How well do first-principles methods describe Sc3Fe2Ga6 (Pnma)?

Volume: calculated: r2SCAN 16.16 Å³/atom | lab: 16.18 Å³/atom (diffraction)